Calculated properties

Within r2SCANh, Heusler Co2FeGa is found to have a mean atomic volume of 11 Å^3/atom. Experiment gives Co2FeGa (Fm-3m) a volume of 11.80 Å³/atom (diffraction). Within BLYP, Cu3PS4 [Pmn21] is found to have a lattice parameter a of 7.477 Å, a lattice constant b of 6.499 Å and a lattice constant c of 6.213 Å. When Cu3PS4 (Pmn21) is measured, a = 7.289, b = 6.334, c = 6.083 Å (single crystal, 296 K, single-crystal XRD, on the paper's own axes).